{"compound": "SrCaRh4Sn4", "space_group": "Cmmm", "system": "+1.5% uniaxial strain along [001]", "method": "DFT-r2SCAN", "remark": "without LO-TO splitting", "highest optical phonon frequency at Γ [cm^-1]": 226}
{"compound": "MgScCuZn", "space_group": "F-43m", "method": "HISS", "remark": "without LO-TO splitting", "highest optical phonon frequency at Γ [cm^-1]": 264}
{"compound": "scheelite-type scandium vanadate", "space_group": "I4_1/a", "system": "-2% equibiaxial strain in (110)", "method": "DFT-r2SCAN", "remark": "without LO-TO splitting", "highest optical phonon frequency at Γ [cm^-1]": 861, "observed": "unstrained ScVO4 (I41/a): highest zone-centre phonon 826.1 cm⁻¹ (powder, Raman)"}
{"compound": "ordered Cd0.75Zn0.25Se0.75Te0.25", "space_group": "Cm", "system": "P = 4.5 GPa", "method": "PET-OMAD-S (machine-learned potential)", "remark": "without LO-TO splitting", "highest optical phonon frequency at Γ [cm^-1]": 224}
{"compound": "Y3ScC2S2", "space_group": "P3m1", "method": "DFT-PBEsol", "remark": "without LO-TO splitting", "highest optical phonon frequency at Γ [cm^-1]": 552}
{"compound": "Y3AgZn2", "space_group": "P4/mmm", "method": "MACE-MPA-0 (machine-learned potential)", "remark": "without LO-TO splitting", "highest optical phonon frequency at Γ [cm^-1]": 131}
{"compound": "magnesium antimonide", "space_group": "P-3m1", "system": "uniaxial [0001] strain of +1%", "method": "DFT-r2SCAN", "remark": "without LO-TO splitting", "highest optical phonon frequency at Γ [cm^-1]": 249}
{"compound": "Ca2PdIn", "space_group": "P4/mmm", "method": "DFT-PBEsol", "remark": "without LO-TO splitting", "highest optical phonon frequency at Γ [cm^-1]": 213}
{"compound": "ScAl2N3", "space_group": "P-6m2", "system": "uniaxial [1-100] strain of -0.75%", "method": "DFT-PBEsol", "remark": "without LO-TO splitting", "highest optical phonon frequency at Γ [cm^-1]": 767}
{"compound": "CrB-type YSi", "space_group": "Cmcm", "system": "-4.5% uniaxial strain along [010]", "method": "CHGNet 0.3.0 (machine-learned potential)", "remark": "without LO-TO splitting", "highest optical phonon frequency at Γ [cm^-1]": 283}
{"compound": "VMo3N4", "space_group": "P-3m1", "method": "MACE-MPA-0 (machine-learned potential)", "remark": "without LO-TO splitting", "highest optical phonon frequency at Γ [cm^-1]": 601}
{"compound": "3R-tungsten disulphide", "system": "applied [1-100]–[11-20] shear of +4.5%", "method": "PET-OMAD-S+D3(BJ) (machine-learned potential)", "remark": "without LO-TO splitting", "highest optical phonon frequency at Γ [cm^-1]": 435, "observed": "unstrained WS2 (P63/mmc): highest zone-centre phonon 438.3 cm⁻¹ (powder, 300 K, infrared reflectance)"}
{"compound": "ZrNi2Hg3", "space_group": "P6/mmm", "method": "DFT-HSE06", "remark": "without LO-TO splitting", "highest optical phonon frequency at Γ [cm^-1]": 257}
{"compound": "ordered Ti0.5Hf0.5C", "space_group": "R-3m", "method": "DFT-r2SCAN", "remark": "without LO-TO splitting", "highest optical phonon frequency at Γ [cm^-1]": 716}
{"compound": "silver orthoarsenate", "space_group": "P-43n", "system": "+3% equibiaxial strain in (001)", "method": "PET-OMAD-S (machine-learned potential)", "remark": "without LO-TO splitting", "highest optical phonon frequency at Γ [cm^-1]": 728}
{"compound": "VPd3", "space_group": "Pm-3m", "system": "uniaxial [111] strain of +2.25%", "method": "HISS", "remark": "not the ground state; doubtful; without LO-TO splitting", "highest optical phonon frequency at Γ [cm^-1]": 203}